sulvanite Cu₃NbS₄ / r2SCAN0 / enthalpy of formation -0.82 eV per atom
tetragonal BaWO₄ / revPBE+D3 / highest zone-center phonon frequency with LO-TO splitting 909 cm^-1
beta-K₂SO₄ / PBEsol, harmonic, on the crystal relaxed again in that / highest zone-center phonon frequency with LO-TO splitting 1166 cm^-1
cubic perovskite TlMnCl3 (Pm-3m) / PBE0 / atomic volume 25.7 A^3/atom
cubic perovskite BaZrO₃, on the r2SCAN structure / an optimally tuned hybrid with spin-orbit coupling / calculated energy gap 5.28 eV [measured: band gap 5.3 eV (cubic perovskite)]
inverse spinel MgFe₂O₄ (Imma, orthorhombic) / LAK (remark: without LO-TO splitting) / highest optical phonon frequency at Γ 688 cm^-1
cubic KTaO₃ / BEEF-vdW / aggregate shear modulus 122 GPa / orientation-averaged Young's modulus 299 GPa / isotropic Poisson ratio ν 0.226 / c11 400 GPa / c12 73.0 GPa / c13 73.0 GPa [measured: shear modulus 124 GPa, Young's modulus 316 GPa, Poisson's ratio 0.27, C11 434.4 GPa (cubic perovskite, single crystal, Brillouin scattering), C12 102.7 GPa (cubic perovskite, single crystal, Brillouin scattering)]
tetragonal CuFeS₂ (I4̄2d, tetragonal) / r2SCAN, harmonic (remark: with Born charges and ε∞ in PBEsol+U) / highest zone-center phonon frequency with LO-TO splitting 380 cm^-1